First-principles data

When an O atom (bonded to 1 In and 3 Zn; 3.62 Å from the defect) at interstitial H (charge -1; as a hydroxyl; nearest metals Ga at 2.5 Å, Zn at 2.7 Å, In at 2.8 Å, Ga at 3.4 Å and Zn at 3.6 Å) in amorphous mixed oxide of indium, gallium and zinc in the atomic proportions 1:1:4 is calculated with HSE06 on r²SCAN geometries (remark: such values missed their lab check; a learned potential made the glass; metals trap two of the electrons, and in HSE06 such forms are almost never as stable as charge +1; includes a lasting rearrangement of the glass), the NQCC C_Q for ¹⁷O is 2.46 MHz.
When an ordered monolayer of the amine C12H27N (R-NH2 → RNH2*, R = dodecyl) on pristine α-Al<sub>2</sub>O<sub>3</sub>(0001) (5.11 molecules per nm², 1 per cell) is calculated with BEEF-vdW on rev-vdW-DF2 geometries (remark: not checked against measurements), the monolayer formation energy per molecule from the uncoated substrate and the vapor (negative values favorable) is -1.76 eV.
When HNEt2 adsorbed on TiN(111), with a full layer of NH in the places of the next N (coverage 1.08 per nm², intact) is calculated with r²SCAN+rVV10 (remark: an idealized termination), the deformation energy of the surface is 0.02 eV, the E(adsorbate in adsorbed geometry) − E(relaxed free adsorbate) is 0.01 eV, the interaction energy of the deformed adsorbate and surface is -0.55 eV and the nonlocal correlation contribution to the adsorption energy (dispersion) is -0.37 eV.
When the reaction imidazole → N2C3H3* + H* (by N-H scission) on bare Cu(111) surface (0.88 nm² cell) is calculated with RPBE//r²SCAN+rVV10 (remark: r2SCAN+rVV10 missed its lab check on barriers), the surface reaction barrier starting from the adsorbed state is 1.89 eV and the apparent barrier (transition state vs. separated reactants) is 1.82 eV.
We ran r2SCAN meta-GGA on a (100)-oriented Al surface [No. 225] (16.0 Å slab, relaxed in the 1×1 cell, cut between atomic planes 1.99 Å apart) and found that its E<sub>vac</sub> − E<sub>F</sub> is 4.32 eV. In the lab, it shows a work function of 4.2 eV (single crystal, (100) face, photoelectric).
When interstitial H near the interface of Al2O3 on As-terminated In0.5Ga0.5As(001) (1.6 Å into the In0.5Ga0.5As from interface 2, the lower As-terminated (001) face of In0.5Ga0.5As against Al2O3, bonded to 1 As at charge +1, bonded to 1 As at charge -1) is calculated with TASK (remark: one site in one model; its depth differs with its charge; the same calculation in HSE06 missed its lab check), the effective correlation energy U for defect charge q = 0 is -0.37 eV.
When an O vacancy near the interface of GeO2 on Ge(001) (0.8 Å into the Ge from interface 2, at a site bonded to 2 Ge) is calculated with HISS (remark: one site in one model; not converged with the cell's size; the same calculation in HSE06 missed its lab check), the effective correlation energy U for defect charge q = -1 is 0.12 eV.
When oxygen vacancy in low-density amorphous InGaZnO<sub>4</sub> (5.24 g/cm³) (168-atom sample no. 1) is calculated with r²SCAN + transition-state theory (remark: a learned potential made the glass; not checked against measurements; corrected for the glass's own relaxation), the log10 D (cm²/s) at 100 °C, q = +2 is -18.8, the log10 D (cm²/s) at 200 °C, q = +2 is -15.2, the log10 D (cm²/s) at 300 °C, q = +2 is -13.0 and the log10 D (cm²/s) at 400 °C, q = +2 is -11.5.